First-principles data

compound, symmetry, system, method, result, lab value
zinc-blende GaP, F-43m, "(110) surface, 17.3 Å film", PBE+D3(BJ), calculated smallest direct gap 1.735 eV, bulk GaP (F-43m): smallest direct gap = 2.78 eV (E0 end point of the alloy series)
disilicon dinitride oxide, -, "thin (110)-oriented layer, about 9 Å thick, with As for the outermost N", LAK, ionization energy 5.69 eV, -